DFT results

alpha-Zr (P63/mmc) by DFT-r2SCAN => volume 23 Å³/atom [expt.: volume = 23.28 Å³/atom (diffraction)]
tetragonal Al3PAs2 (#119) by PW91 => volume 23 Å³/atom
cubic perovskite YAlO3 (Pm-3m), at 2.5 GPa by DFT-r2SCAN => volume 10 Å³/atom [expt.: YAlO3 (P63/mmc) at ambient pressure: volume = 12.34 Å³/atom (diffraction)]
cubic vanadium mononitride (#225), at 9 GPa by MACE-MPA-0 (machine-learned potential) => volume 8 Å³/atom [expt.: VN (Fm-3m) at ambient pressure: volume = 8.82 Å³/atom (293 K, diffraction)]